1. YAlS3 in R32, rhombohedral: MACE-MPA-0+D3(BJ) (machine-learned potential) formation energy -1.60 eV per atom
2. InGaAs2 in Cm, +0.8% uniaxial strain along [010]: DFT (PBEsol) longest distance from As to its first shell of neighbours 2.650 Å, mean transverse strain -0.244 %
3. Ga2S2Te in I41md, tetragonal: DFT-LDA theoretical band gap 1.91 eV
4. GeBiSbTe4, free-standing 2D crystal: revPBE (remark: doubtful: the gap is so narrow that the bands may be inverted) mean electron effective mass 0.10 electron masses
5. Ru2CoNiSi8 in Cm, monoclinic, -1% uniaxial strain along [010]: DFT (PBEsol) density of states within about 0.4 eV of the Fermi level 0.286 states/eV per atom, energy relative to the unstrained cell 0.671 meV/atom, uniaxial stress, positive in tension -1.387 GPa
6. cubic BaTiO3 in Pm-3m, cubic, -1% biaxial strain in the (111) plane: DFT-LDA mean electron effective mass 0.56 electron masses [expt.: unstrained BaTiO3 (P4mm): electron mass = 6.5 m_e]
7. Hg2As3I in C2/c, monoclinic: DFT (PBE) mean electron effective mass 0.14 electron masses
8. ZrTi2Nb2N5 in R3m, -3.6% uniaxial strain along [0001], other dimensions held: DFT (r2SCAN) energy relative to the unstrained cell 20.12 meV/atom, uniaxial stress, positive in tension -17.02 GPa
9. Zr2V3Pb4 in P63/mcm, hexagonal: DFT (PBE) net magnetic moment 0.00 μB per atom
10. rhombohedral MoS2, +3.6% uniaxial strain along [11-20]: PBE+D3(BJ) (remark: without LO-TO splitting) highest zone-center phonon frequency 457 cm⁻¹ [expt.: unstrained MoS2 (P63/mmc): highest zone-centre phonon = 470 cm⁻¹ (300 K, infrared reflectivity)]
11. Fe2PtNi in P4mm, tetragonal, +3% uniaxial strain along [001]: DFT (PBEsol) density of states within about 0.4 eV of the Fermi level 0.802 states/eV per atom, spin polarisation near the Fermi level -40.98 %, largest spin moment on one atom 2.742 μB, uniaxial stress, positive in tension 6.228 GPa
12. VRuO4 in Cmmm: DFT (PBE) longest distance from V to its first shell of neighbours 1.911 Å
13. NaCuSe in P4/nmm, tetragonal, +1.6% biaxial strain in the (110) plane: DFT (PBE) strain normal to the (110) plane -1.544 %
14. stannite Cu2MnSnS4 in I-42m: DFT (PBEsol) density 4.541 g/cm³, mean distance to the nearest neighbour 2.306 Å, lattice constant a 5.418 Å, lattice constant c 10.69 Å, mean distance from the S site to its 4 nearest neighbours 2.338 Å [expt.: density = 4.343 g/cm³ (tetragonal, X-ray density), a = 5.506 Å (tetragonal)]
15. RbHgCl3 in Pm-3m, cubic, on the lattice of KHgCl3: DFT (PBE) density of states within about 0.2 eV of the Fermi level 0.078 states/eV per atom
16. ThCo2Ge2 in P4/nmm, no spin: DFT (r2SCAN) density of states within about 0.2 eV of the Fermi level 0.786 states/eV per atom, energy relative to the ferromagnetic start 28.81 meV per Co atom
17. InGaN2 in P3m1, trigonal, +1.2% shear strain between [0001] and [1-100]: PET-OMat-S+D3(BJ) (machine-learned potential) energy relative to the unstrained cell 0.379 meV/atom, shear stress 0.759 GPa
18. Ga4PAs3 in Pmm2, orthorhombic, on the lattice of Al4PAs3: DFT (PBE) lowest optical phonon at the zone centre (negative if imaginary) 72.24 cm⁻¹
19. In3AlP3As in P3m1, trigonal, +1.5% uniaxial strain along [0001]: DFT (r2SCAN) mean electron effective mass 0.09 electron masses
20. CoZnTe2 in R3m, rhombohedral, +3% uniaxial strain along [1-100], other dimensions held: DFT (PBEsol) density of states within about 0.2 eV of the Fermi level 0.677 states/eV per atom, mean Fermi velocity 3.296 10⁵ m/s, spin polarisation near the Fermi level -13.47 %, largest spin moment on one atom 1.401 μB, energy relative to the unstrained cell 5.020 meV/atom, uniaxial stress, positive in tension 2.405 GPa
21. AlSbO3 in Pm-3m, cubic: DFT (PBE) formation energy -1.86 eV per atom
22. BiOI, free-standing 2D crystal, +1% uniaxial strain along a shortest lattice vector: RPBE electron affinity 4.43 eV
23. AuAg7InBi in Pm, monoclinic: LAK density of states within about 0.2 eV of the Fermi level 0.290 states/eV per atom
24. RuRh in R-3m, rhombohedral: PET-OMat-S (machine-learned potential) volume 13.9 Å³ per atom
25. AuCu3V4O12 in R-3, rhombohedral: PBE+U largest spin moment on one atom 1.070 μB
26. SnSiO4 in Cmmm, orthorhombic, at 2 GPa: DFT (PBE) lowest optical phonon at the zone centre (negative if imaginary) 137.2 cm⁻¹
27. AlB2-type WB2: DFT (r2SCAN) elastic constant C13 272.3 GPa, elastic constant C33 390.2 GPa, elastic constant C44 144.4 GPa, Poisson's ratio (Hill average) 0.297, longitudinal speed of sound in a polycrystal 6.493 km/s, transverse speed of sound in a polycrystal 3.492 km/s
28. rock salt InN: DFT (PBEsol) density 8.492 g/cm³, mean distance to the nearest neighbour 2.327 Å, lattice constant a 4.653 Å, mean distance from the N site to its 6 nearest neighbours 2.327 Å [expt.: InN (wurtzite, P63mc): density = 6.78 g/cm³]
29. Ta4AlC3 MAX phase: MACE-MPA-0 (machine-learned potential) formation energy -0.63 eV per atom
30. Pd2GeSi in P21/m, monoclinic: DFT (PBE) density of states within about 0.2 eV of the Fermi level 0.285 states/eV per atom
31. PtIrNi2Si4 in Pm, monoclinic: DFT (PBE) volume 13.7 Å³ per atom
32. In3GaSe3S in P3m1: HSE06@PBE theoretical smallest direct gap 1.114 eV